Computed values

Ni$_2$GeS$_4$ (Fd$\bar{3}$m); PET-OMat-S (machine-learned potential); cell volume per atom: 17.2 Å3/atom
Zr$_3$MoSe$_6$Te$_2$ (P3m1), pressure: 4.5 GPa; r²SCAN+rVV10; cell volume per atom: 23.1 Å3/atom
KSbCl4 (C2/m); HSE06+D3(BJ); cell volume per atom: 28.7 Å3/atom
SnGa$_2$MgN$_4$ (Pmm2); WC; cell volume per atom: 12.4 Å3/atom
Al$_5$Ru (P4/mmm); LDA; cell volume per atom: 15.1 Å3/atom
alpha-WO$_3$ (P4/ncc); PET-OMAD-S (machine-learned potential); cell volume per atom: 13.7 Å3/atom [expt.: volume 13.74 Å³/atom (diffraction)]
PtRu$_9$ (P$\bar{6}$m2), pressure: 10 GPa; PBEsol; cell volume per atom: 13.1 Å3/atom
RbCsBr$_2$Cl$_4$ (R$\bar{3}$m); PET-MAD-S 1.6 (machine-learned potential); cell volume per atom: 32.3 Å3/atom